## ThRu2B2 (Fddd), (001) surface, 10.0 Å film
GGA-PBEsol results
workfunction: 3.36 eV

## CrFeTe2 (No. 156), In on the Fe site (InFe) (site 3 of 3), 11.1% In
GGA-PBE results
electronic DOS in a window of about ±0.4 eV centered on the Fermi energy: 0.762 states/eV per atom
spin polarisation near the Fermi level: 9.70 %
total spin moment per cell: 43.06 μB
maximum local spin moment: 3.575 μB

## SnGeSe2 (No. 11), ultrathin sheet, 2 layers
r2SCAN+rVV10 results
electron affinity (EA): 4.00 eV

## SnSiS2Te2 (No. 6), ultrathin sheet, 3 layers
LDA results
cleaving energy: 0.23 J m⁻²

## Mg3NiC4 (Immm)
GGA-PBEsol results
E_form: 0.23 eV atom⁻¹

## NbZrCN (No. 123), neutral C self-interstitial (C_i), 32-atom cell, from the pure elements
GGA-PBEsol results
formation energy E_f: 3.91 eV

## Mg2SnSiN4 (No. 82), S on the N site (SN), 1 in 20
r2SCAN+D3(BJ)-ATM results
calculated largest E_g near the Fermi energy: 2.240 eV
calculated gap between the highest occupied and lowest unoccupied levels: 0.000 eV

## MgMn2Te3 (No. 164)
GGA-PBE results
a-axis lattice constant: 4.171 Å
cell length c: 19.90 Å

## TaMoS2Te2 (No. 187), Br on the Te site (BrTe), 1 in 8
GGA-PBE results
remark: doubtful: it includes the strain energy of another functional's geometry
substitution energy E_sub: -1.44 eV

## Au (gold), (111) surface, 7.2 Å film
LDA results
workfunction: 5.64 eV
measured: work function = 5.31 eV ((111) face)

## 3R-MoS2 (R3m), sheet, 3 layers
LDA results
remark: doubtful
electron affinity (EA): 4.30 eV
measured: MoS2 (P63/mmc): electron affinity = 4 eV

## Sc2TaNbO8 (Immm), (001) surface, 10.3 Å film
r²SCAN results
electron affinity (EA): 4.86 eV

## Ti4CN3 (R-3m), (11-20) surface, 6.0 Å film
GGA-PBE results
surface energy σ: 2.90 J m⁻²

## SnGe (No. 51), (100) surface, 10.8 Å film, hydrogen-capped
GGA-PBEsol results
E_vac − E_VBM: 4.36 eV

## rock-salt CaO (Fm-3m)
PBEsol+D3(BJ) results
remark: doubtful: it includes the strain energy of another functional's geometry
E_form: -3.15 eV atom⁻¹
measured: formation enthalpy = -635 kJ/mol, or -3.29 eV/atom (298 K, Kubaschewski thermochemical tables)

## Ti2CN (R-3m), (11-20) surface, 7.5 Å film
r²SCAN results
workfunction: 3.54 eV

## In3PSb2 (No. 156), (11-20) surface, 4.5 Å film
GGA-PBEsol results
surface energy σ: 0.38 J m⁻²

## MnBi2Te4 (No. 166), ultrathin sheet, 1 layer
LDA results
remark: not the ground state
electron affinity (EA): 4.18 eV

## InSbSTe2 (No. 160), ultrathin sheet, 1 layer
PBEsol+D3(BJ) results
remark: doubtful
electron affinity (EA): 5.20 eV

## CoNiAsI (No. 156), ultrathin sheet, 1 layer
LDA results
cleaving energy: 0.35 J m⁻²

## Sb2Te3 (antimony tritelluride) (No. 62), neutral Te-site vacancy (VTe) (site 2 of 3), 40-atom cell, Sb-rich
PBE+D3(BJ) results
formation energy E_f: 1.42 eV

## CrCl3 (chromic chloride), ultrathin sheet
PBE+U results
maximum local spin moment: 2.889 μB

## VNbSe5 (No. 10)
r²SCAN results
electronic DOS in a window of about ±0.4 eV centered on the Fermi energy: 0.440 states/eV per atom

## CrNbC2, (11-20)-oriented slab, about 7 Å thick (on the ordered crystal's own axes), with Hf for the outermost Cr
r²SCAN results
remark: doubtful
workfunction: 3.56 eV